r2SCAN gives ZnMgO2(11-20) surface (R3m, No. 160) (thickness t = 6.5 Å) an electron affinity of 3.21 eV.
HSE06@PBE predicts that Janus SnSSe (P3m1, No. 156) has a calculated smallest direct gap of 1.980 eV.
PBEsol predicts that GaIn4P2As3 (Imm2, No. 44) has a volume of 25.9 Å³/atom.
r2SCAN gives In5As3Sb2(100) surface (I-4m2, No. 119) (thickness t = 4.4 Å) an electron affinity of 3.74 eV.
r2SCAN gives CoFeMn(100) surface (I4mm, No. 107) (thickness t = 4.2 Å) a density of states within about 0.2 eV of the Fermi level of 0.827 states/eV per atom, a spin polarisation near the Fermi level of -42.81 % and a largest spin moment on one atom of 3.893 μB.
MACE-MPA-0 (machine-learned potential) gives LaNaO2(001) surface (I41/amd, No. 141) (thickness t = 11.4 Å) a surface energy of 0.51 J/m2.
PBE predicts that Ga4CaBaP4 (P-3m1, No. 164) has a lowest optical phonon at the zone centre (negative if imaginary) of 49.27 cm⁻¹.
PBE gives P substituting for Te in InTe (I4/mcm) (under +1% of biaxial strain in the (001) plane, 1 in 16) (remark: doubtful: it includes the strain energy of another functional's geometry) a substitution energy of 1.03 eV.
CHGNet 0.3.0+D3(BJ) (machine-learned potential) gives a sheet of CdCl2-type CdBr2 (R-3m) (2 layers) a cleavage energy of 0.21 J/m2.
PBE predicts that TiSiGe (Fdd2) (remark: doubtful: it includes the strain energy of another functional's geometry) has an energy of formation of -0.46 eV/atom.
PET-MAD-S 1.6 (machine-learned potential) gives the (110) surface of AlSb (F-43m) (8.8 Å film) a surface energy of 0.66 J/m2.
HSE06@PBE predicts that the (010) surface of In2GaP3 (Imm2) (12.1 Å film) has an electron affinity of 3.61 eV.
HSEsol gives CrLiF4 (P2/m, No. 10) a largest spin moment on one atom of 2.390 μB.
PBE+D3(BJ) predicts that Sb4Se3Te3 (C2/m) has a calculated gap between filled and empty levels of 0.129 eV.
HSE06 predicts that the (001) surface of open-framework Si (Si24) (Cmcm) (12.7 Å film, hydrogen-capped) has a calculated smallest direct gap of 1.173 eV. Measurements on bulk Si (Cmcm) find a smallest direct gap of 1.51 eV (single crystal, optical absorption).
HSE06 gives BiSnSbTe4 (R3m, No. 160) a calculated band gap of 0.49 eV.
PBE gives Ru2LaRbO6 (P4/mmm, No. 123) a density of states within about 0.4 eV of the Fermi level of 0.662 states/eV per atom and a spin polarisation near the Fermi level of 3.24 %.
PBEsol gives L12 Ag3Mg(111) surface (Pm-3m, No. 221) (thickness t = 9.4 Å) (remark: doubtful) a density of states within about 0.2 eV of the Fermi level of 0.362 states/eV per atom.
PBE predicts that delta′-Ti2N has a volume of 12.7 Å³/atom. Measurements on Ti2N (I41/amd) find a volume of 12.58 Å³/atom (diffraction).
optB86b-vdW gives α-SnS(010) surface (thickness t = 8.0 Å) an ionization energy of 5.22 eV. Experimentally, SnS (Pnma) has an ionisation energy of 4.71 eV (single crystal, 300 K, XPS).
PBEsol predicts that AuPt3(001) surface (C2/c, No. 15) (thickness t = 4.6 Å) (remark: doubtful) has a density of states within about 0.2 eV of the Fermi level of 1.456 states/eV per atom.
PBE gives C substituting for N (site 5 of 8) in SiGe5N8 (Pm, No. 6) (sublattice concentration 1/16) a net spin moment of the cell of 1 μB and a largest spin moment on one atom of 0.434 μB.
PBE gives HgCdZnMgSe4 (Pm, No. 6) a density of 5.399 g/cm³, a mean distance to the nearest neighbour of 2.565 Å, a lattice constant a of 6.059 Å, a lattice constant b of 4.271 Å, a lattice constant c of 8.539 Å and a β of the conventional cell of 90.07 °.
r2SCAN predicts that a sheet of H2CdO2 has an electron affinity of 1.78 eV.